First-principles data

With r2SCAN meta-GGA, we obtain for Ga$_3$TlK$_2$F$_{12}$ (R$\bar{3}$m, rhombohedral) an energy above the convex hull of 30 meV per atom, an E$_{coh}$ of 4.14 eV per atom, a volumetric mass density of 4.33 g/cm^3 and a ΔH$_f$ (incl. SOC) of -2.856 eV per atom.

With r2SCAN+U, we obtain for MoUO4 (Cmmm) an average volume per atom of 13.5 Å3/atom.

With HSE06 hybrid DFT, we obtain for FeMgF$_5$ (P2$_1$/c, monoclinic) a theoretical band-gap energy of 5.15 eV.

With r2SCAN+rVV10, we obtain for Tl$_5$AsTe (P2$_1$/m, monoclinic) a bulk resistivity times mean free path along the axis where the product is largest of 196 ×10⁻¹⁶ Ω m².

With r2SCAN meta-GGA, we obtain for Al$_2$FeZr$_6$ (P$\bar{6}$2m, hexagonal) a shortest Zr–Fe bond length of 2.60 angstrom and a shortest Zr–Al bond length of 2.95 angstrom.

With r2SCAN+U, we obtain for CeFr$_3$F$_6$ (C2/m, monoclinic) a total magnetic moment per atom of 0.10 μB per atom.

With HSE06 hybrid DFT, we obtain for Hf$_3$O$_3$N$_2$ (Cmc2$_1$, orthorhombic) a theoretical band-gap energy of 4.58 eV.

Calculations on FeLi$_4$AsO$_6$ (C2, monoclinic) with r2SCAN+U yield a b-axis hole mass m$_h$,b of 4.3 m₀, an effective mass of holes in a direction inclined at 10° to [101] of 5.2 m₀ and an effective mass of holes in a direction inclined at 10° to [10$\bar{1}$] of 5.6 m₀.

Calculations on NpSc$_2$NiO$_8$ (C2/m, monoclinic) with r2SCAN+U yield a mean Ni Bader volume of 8.4 Å3, a mean Sc Bader volume of 8.6 Å3, a mean Np Bader volume of 13.1 Å3 and a mean O Bader volume of 13.3 Å3.

With r2SCAN+rVV10, we obtain for Pd(NH3)2(NO2)2 (P-1) an average volume per atom of 9.6 Å3/atom.

With r2SCAN meta-GGA, we obtain for Cr$_6$Ta$_7$ (R$\bar{3}$m, rhombohedral) an average volume per atom of 15.2 Å3/atom.

With r2SCAN shifted to the HSE06 gap, we obtain for orthorhombic ScPrO$_3$ an index of refraction for a-polarized light (589 nm) of 2.08, a b-axis refractive index at 589 nm of 2.05 and a refractive index along the c axis at 589 nm of 2.10. Measurements on ScPrO3 (Pnma) find a refractive index of 2.2 (film, ellipsometry at 400 nm).

Calculations on SnY$_6$Se$_4$ (Cmcm, orthorhombic) with r2SCAN+rVV10 yield an EFG tensor eigenvalue V$_{zz}$ for Sn of -10.6 ×10²¹ V/m² and an asymmetry parameter of the electric field gradient at Sn of 0.55.

Calculations on URa$_4$S$_6$ (R$\bar{3}$c, rhombohedral) with r2SCAN+rVV10 yield an average volume per atom of 31.8 Å3/atom.

Calculations on TiAgIn (Cmcm) with r2SCAN meta-GGA yield a free-carrier plasma frequency of 2.28 eV, an rms electron group velocity at E$_F$ of 3.22 ×10⁵ m/s, a λ × ρ$_0$ of 32.6 ×10⁻¹⁶ Ω m², an ω$_p$,min of 1.81 eV, a highest plasma frequency ω$_p$ in any direction of 2.73 eV and a best-axis ρλ of 24.3 ×10⁻¹⁶ Ω m².

Calculations on Co$_3$W (Pm$\bar{3}$m, cubic) with r2SCAN with spin–orbit coupling yield an orbital contribution to the W magnetic moment with spins oriented along the a axis of 0.006 μB and an orbital contribution to the Co magnetic moment with spins oriented along the a axis of 0.015 μB.

Calculations on ScBi$_3$Se$_6$ (P2$_1$/m, monoclinic) with r2SCAN+rVV10 yield an electron m* at 3° relative to the a axis of 0.23 m₀, a b-axis electron effective mass of 0.97 m₀ and an electron effective mass at 3° from the normal to the ab plane of 1.7 m₀.

With r2SCAN meta-GGA, we obtain for CuNiCa (Cm, monoclinic) a L* value of 78, a CIELAB a* of 1, a CIE b* of 1 and a CIE 1976 a,b chroma of 2.

Calculations on SrTiAs2O8 (P-3) with r2SCAN with spin–orbit coupling yield a hole-band spin splitting of 0.00 meV, a linear-in-k valence-band spin-splitting parameter of 0.00 eV Å, a SOC-induced conduction-band spin splitting of 0.00 meV and a linear spin-splitting coefficient of the conduction band of 0.00 eV Å.

Calculations on PaNa$_2$Cl$_6$ (P4$_2$/mnm, tetragonal) with r2SCAN+rVV10 shifted to the HSE06 gap yield a long-wavelength refractive index of 1.64, a high-frequency dielectric constant of 2.70, a 589 nm refractive index of 1.66, a double refraction at long wavelengths of 0.019, an optical anisotropy Δn (589 nm) of 0.020 and an Abbe number (ν$_d$) of 46.

Calculations on Sr2NiPd4As3 (P-4m2) with r2SCAN meta-GGA yield a ⟨q$_{Bader}$⟩(Sr) of 1.42 e, a ⟨q$_{Bader}$⟩(Ni) of 0.07 e, a ⟨q$_{Bader}$⟩(Pd) of -0.43 e and a ⟨q$_{Bader}$⟩(As) of -0.40 e.

With r2SCAN meta-GGA, we obtain for C15 Cr$_2$Nb (Fd$\bar{3}$m, cubic) a mean Nb Bader volume of 14.8 Å3 and a mean Cr Bader volume of 13.3 Å3.

Calculations on Hf2RhPt5 (Pbam) with r2SCAN meta-GGA yield a R(450 nm) of 56 %, a R(550 nm) of 49 %, a R(633 nm) of 56 % and a R(650 nm) of 57 %.

Calculations on Ga$_2$Co$_3$Ca (P6/mmm, hexagonal) with r2SCAN meta-GGA yield a largest spin magnetic moment in an atom-centered sphere of 1.69 μB.